Calculated properties

compound & symmetry & system & method & remark & result & expt. \\
\hline
CsRbClI & R3m & - & PBE & - & cell length a 5.115 angstrom; c 25.46 angstrom; mass per unit volume 3.287 g/cc; ⟨d$_{NN}$⟩ 3.545 angstrom; minimum interatomic distance 3.459 angstrom & - \\
SrZrGaSb & Amm2 & - & PBE & - & heat of formation -0.44 eV atom⁻¹ & - \\
TaTe$_4$ & P4/mcc & - & PBE & - & cell volume per atom 31.1 Å³/atom & TaTe4 (P4cc): volume = 28.89 Å³/atom (diffraction) \\
Nb & Im$\bar{3}$m & (110) facet, 9.4 Å slab & PBEsol & doubtful: it includes the strain energy of another functional's geometry & specific surface energy 2.31 J/m² & Nb (Im-3m): mean surface energy = 2.1 J/m² (high temperature, near melting point) \\
FeCoNi$_2$B$_2$ & Fmm2 & (110) facet, 7.3 Å slab & PBE & - & ⟨d$_{NN}$⟩ 2.035 angstrom; extent of the slab's atomic coordinates along the surface normal 6.376 angstrom; minimum interatomic distance 1.940 angstrom & - \\
CdHgSeTe & R3m & (11$\bar{2}$0) facet, 4.5 Å slab & rev-vdW-DF2 & - & electron affinity 3.93 eV & - \\
sinoite (Si$_2$N$_2$O) & - & - & SevenNet-l3i5 (machine-learned potential) & - & cell volume per atom 12.2 Å³/atom & volume = 11.76 Å³/atom (diffraction) \\
In$_2$SeS & P$\bar{3}$m1 & - & PBE+D3(BJ) & - & hole eff. mass (directional harmonic avg.) 0.174 m_0 & - \\
ZrTaNb$_2$N$_4$ & P3m1 & vanadium-on-Ta substitution, substitution level 1/4 & PBEsol & - & ΔE$_{sub}$ 0.42 eV & - \\
Bi$_2$OS$_2$ & P4/nmm & - & MACE-MPA-0+D3(BJ) (machine-learned potential) & - & cell volume per atom 21.5 Å³/atom & - \\
AlB2-type MnB$_2$ & - & Vac$_\text{Mn}^{0}$ defect, 24-atom host supercell & AM05 & - & density of electronic states g(E) within roughly 0.4 eV on either side of the Fermi level 0.336 states/eV per atom; spin polarisation near the Fermi level 18.32 %; net spin magnetization integrated over the cell 3.721 μ_B; highest spin magnetic moment among all atomic sites 2.232 μ_B & - \\
L12 Fe$_3$Ge & - & (111) facet, 6.2 Å slab & PBEsol & - & electron work function 4.85 eV & - \\
B31 RhGe & - & - & PBEsol & - & heat of formation -0.59 eV atom⁻¹ & formation enthalpy = -110 kJ/mol (by direct synthesis calorimetry) \\
half-Heusler TiNiSi & - & - & PBE & doubtful & ε$_s$ 28.1 & - \\
ZrCo$_6$Si$_5$Ge & P6mm & - & r2SCAN+rVV10 & doubtful: it includes the strain energy of another functional's geometry & heat of formation -0.46 eV atom⁻¹ & - \\
SrCa$_4$La$_3$ & Im$\bar{3}$m & - & PET-OMAD-S (machine-learned potential) & - & bulk modulus 22 GPa & - \\
Bi$_2$Sb$_2$SeTe$_5$ & P$\bar{1}$ & Pb$_\text{Bi}$ defect, substitution level 1/6 & LDA & doubtful & ΔE$_{sub}$ -0.01 eV & - \\
GeSb$_2$Te$_4$ & R3m & isolated sheet, N = 2 layers & rev-vdW-DF2 & doubtful & electron work function 4.41 eV & - \\
Si$_3$GeSn$_2$ & P1 & Vac$_\text{Sn}^{0}$ defect (site 3 of 4), 24-site supercell, all Δμ = 0 relative to the elemental phases & LAK & doubtful: it includes the strain energy of another functional's geometry & formation energy 1.96 eV & - \\
ScAlO$_3$ & R3c & - & MACE-MPA-0 (machine-learned potential) & - & bulk modulus 180 GPa & ScAlO3 (GdFeO3-type perovskite, Pnma): bulk modulus = 218 GPa (isothermal, from high-pressure compression) \\
Mg$_3$ZnO$_4$ & Pm$\bar{3}$m & - & PBEsol & - & theoretical max. energy gap near E$_F$ 2.196 eV; theoretical ε(lowest unoccupied) − ε(highest occupied) 2.196 eV & - \\
Sc4InN5 & C2/m & (110) surface, 12.1 Å film & revPBE & doubtful: it includes the strain energy of another functional's geometry & specific surface energy 2.40 J/m² & - \\
Ti2TaNi2Al11 & P4mm & neutral Ni vacancy (next to 12 Al), 32-atom cell & PBEsol & - & density of electronic states g(E) within roughly 0.4 eV on either side of the Fermi level 0.433 states/eV per atom & - \\
tetragonal PbTiO$_3$ & - & Zr$_\text{Ti}$ defect, substitution level 1/6 & LDA & - & theoretical max. energy gap near E$_F$ 1.968 eV; theoretical ε(lowest unoccupied) − ε(highest occupied) 1.968 eV & - \\